DFT results

RuCoAs [Pnma] by PBE -> maximum local spin moment 0.620 μB
MnPS3, ultrathin sheet, +1.5% in-plane biaxial strain by PBE+U -> maximum local spin moment 4.579 μB
MnS [Cmc21] by PBEsol -> maximum local spin moment 3.784 μB; vs measured: MnS (Fm-3m): ordered moment = 4.54 μB (for Mn, at 4.2 K, by neutron diffraction)
CoAu2F8 [P21/c] by r2SCAN -> maximum local spin moment 2.770 μB